Calculated properties

## Al2In5P7 [R3m, rhombohedral], neutral interstitial Cu atom (Cu_i), 42-atom cell, from the pure elements
GGA-PBE results
remark: doubtful: it includes the strain energy of another functional's geometry
formation enthalpy: 1.9 eV

## Pb6SeTe5 [P-3m1, trigonal], (10-10)-oriented surface, 3.9 Å film
GGA-PBEsol results
surface energy σ: 0.5 J m⁻²

## Ba2TiTaO6 [P4/mmm]
GGA-PBEsol results
lattice parameter a: 4.038 Å
c lattice constant: 8.093 Å

## Nb6TaC7 [R-3m, rhombohedral], substitutional Bi on the Nb site (BiNb) (site 1 of 3), 5.56% Bi
GGA-PBE results
lattice parameter a: 3.192 Å
c lattice constant: 54.79 Å
mean distance between the dopant and its 6 nearest neighbours: 2.373 Å
lattice volume change on a per-atom basis: 2.149 %

## demicheleite-(I) (bismuth sulfide iodide), (010)-oriented surface, 8.3 Å film
GGA-PBEsol results
calculated Eg: 1.9 eV
experiment: bulk BiSI (Pnma): band gap = 1.59 eV

## HfPt2S5Te [Cm]
PBE+D3(BJ) results
ΔHf: -0.7 eV/atom

## In2Cu3Pd3 [Pmm2, orthorhombic]
BLYP results
remark: doubtful: it includes the strain energy of another functional's geometry
ΔHf: -0.1 eV/atom

## La4Sn2Pb [I-42d]
WC results
cell volume per atom: 33 A^3/atom

## TaMoCN [P3m1], (11-20) surface, 8.8 Å film
r2SCAN+SOC results
remark: doubtful
density of states N(E) averaged over approximately EF ± 0.2 eV: 0.346 states/eV per atom

## InGa4P3As2 [Cm]
GGA-PBEsol results
closest atom–atom distance: 2.356 Å

## 2H-gallium(III) phosphide
HSE06@PBE results
calculated Eg: 2.2 eV
experiment: GaP (P63mc): band gap = 2.19 eV (nanostructure, film, 10 K, photoluminescence excitation)

## PtSn3Se8 [C2/m, monoclinic]
GLLB-SC results
calculated Eg: 0.8 eV